Rb₂(NO₂)Br (space group Cm) by r²SCAN+rVV10 => volume per atom 26.8 Å3/atom
(HBr)(HI)₂ (space group Cmc2₁) by r²SCAN+rVV10 => volume per atom 25.9 Å3/atom
beta1-K₂ThF₆ by r2SCAN meta-GGA => volume per atom 15.8 Å3/atom
HgF2 (space group P42/mnm) by DFT (PBE) => volume per atom 18.4 Å3/atom; vs observed: HgF2 (Fm-3m): volume = 14.17 Å³/atom (diffraction)
Hg₃PClF₅ (space group Cm) by r²SCAN+rVV10 => volume per atom 17.7 Å3/atom
CsHf(OH)₅ (space group P1̄) by r2SCAN meta-GGA => volume per atom 12.3 Å3/atom
CaLa₄ON₄ (space group R3m) by r²SCAN+rVV10 => volume per atom 17.7 Å3/atom
AgBrCl₄ (space group I4/mcm) by r²SCAN+rVV10 => volume per atom 24.0 Å3/atom
Th₂RhAu (space group P6̄m2) by r2SCAN meta-GGA => volume per atom 26.6 Å3/atom
Hg2Mo3Te3 (space group Cmcm) by r²SCAN+rVV10 => volume per atom 25.5 Å3/atom
TiSiTe (space group I4/mmm) by r²SCAN+rVV10 => volume per atom 20.6 Å3/atom
BrF3 (space group Cmc21) by r2SCAN meta-GGA => volume per atom 16.0 Å3/atom; vs observed: volume = 16.07 Å³/atom (diffraction)
LiMgPtP (space group F4̄3m) by r2SCAN meta-GGA => volume per atom 14.2 Å3/atom
KMgAsO₃ (space group P2₁3) by r2SCAN meta-GGA => volume per atom 15.0 Å3/atom
BaBeTiO₄ (space group P3) by r2SCAN meta-GGA => volume per atom 13.9 Å3/atom
BeV₂O₆ (space group C2/c) by r²SCAN+rVV10 => volume per atom 13.1 Å3/atom
AgBiS₂ (silver bismuth sulfide) (space group R3̄m) by r²SCAN+rVV10 => volume per atom 21.9 Å3/atom; vs observed: AgBiS2 (P-3m1): volume = 22.79 Å³/atom (diffraction)
Ca₆P₃N (space group R3) by r2SCAN meta-GGA => volume per atom 25.2 Å3/atom
NaBiCr2O8 (space group I-4m2) by r2SCAN meta-GGA => volume per atom 13.8 Å3/atom
K3Ag2Cl5 (space group Imm2) by r2SCAN meta-GGA => volume per atom 27.0 Å3/atom
LiCdBSe3 (space group P21) by r²SCAN+rVV10 => volume per atom 22.8 Å3/atom
Be(N3)Cl (space group P2/c) by r²SCAN+rVV10 => volume per atom 14.4 Å3/atom
Lu₂TcAl (space group Fm3̄m) by r²SCAN+rVV10 => volume per atom 19.8 Å3/atom
AlGeTe₃ (space group P3̄m1) by r²SCAN+D4 => volume per atom 30.6 Å3/atom
LiBaSb (space group P6₃/mmc) by r²SCAN+rVV10 => volume per atom 31.6 Å3/atom; vs observed: volume = 31.22 Å³/atom (293 K, diffraction)
Lu(SeO₃)F (space group P2₁/m) by HSE06 hybrid DFT => volume per atom 16.1 Å3/atom
RbBS2 (space group R3m) by r²SCAN+rVV10 => volume per atom 28.5 Å3/atom; vs observed: RbBS2 (R-3c): volume = 26.48 Å³/atom (diffraction)
TlAlMo₂O₈ (thallium aluminum molybdate) (space group P3̄m1) by r2SCAN meta-GGA => volume per atom 16.5 Å3/atom
MgAuAl (space group F-43m) by r2SCAN meta-GGA => volume per atom 19.8 Å3/atom
KCuO₃ (space group Pm3̄m) by r2SCAN meta-GGA => volume per atom 11.6 Å3/atom
Th2TcOs (space group Fm-3m) by r2SCAN meta-GGA => volume per atom 22.7 Å3/atom
NbO₂F (niobium dioxyfluoride) (space group Cmmm) by r2SCAN meta-GGA => volume per atom 16.3 Å3/atom